DFT results

[PW91] monoclinic CsCrP2Te7 (space group C2), +2% uniaxial strain along [100]: theoretical band gap = 0.2 eV
[Stillinger-Weber (force field)] trigonal CdHgSe2 (space group P3m1): softest optical mode frequency at q = 0 (negative if unstable) = 58.80 1/cm
[MACE-MPA-0 (machine-learned potential)] rhombohedral TiTaGe2 (space group R-3m): modulus of rigidity (Hill average) = 60.66 GPa, VRH Young's modulus = 159.4 GPa, c11 = 223.0 GPa, c12 = 83.64 GPa, c13 = 122.2 GPa, c33 = 180.9 GPa
[PBE] trigonal CoAgSn2 (space group P-3m1): bulk elastic modulus = 78 GPa
[PBEsol] BaLaAlO4 (space group I4mm), on the lattice of SrLaAlO4: softest optical mode frequency at q = 0 (negative if unstable) = 122.4 1/cm
[PBE] orthorhombic AgPt2ScO4 (space group Immm) (remark: doubtful: it relaxed to a cell whose proportions differ from the given one's by over 8%): volume = 13 Å^3/atom
[PBE] tetragonal Na2HgI4 (space group I-4), +1% biaxial strain in the (001) plane: hole conductivity effective mass (directional harmonic mean) = 0.975 m_0
[PET-MAD-S 1.6 (machine-learned potential)] trigonal Cd2HgS2Se (space group P3m1), +1.6% biaxial strain in the (0001) plane: energy difference ΔE with respect to the unstrained lattice = 3.597 meV per atom, average in-plane stress (σxx + σyy)/2 (tensile > 0) = 1.344 GPa
[r2SCAN] orthorhombic NbZrV2Si4 (space group Pmm2), at 4 GPa: volume = 15 Å^3/atom
[r2SCAN] cubic Sr2HfGeO6 (space group Fm-3m), on the lattice of Sr2HfSnO6: CBM effective mass = 0.36 m_0
[PBE] C40 vanadium disilicide (space group P6_422): volume = 13 Å^3/atom [experiment: volume 12.82 Å³/atom (diffraction)]
[PBEsol] Au6SnGe (space group Pmm2): DOS within ~0.2 eV of EF = 0.281 states/eV per atom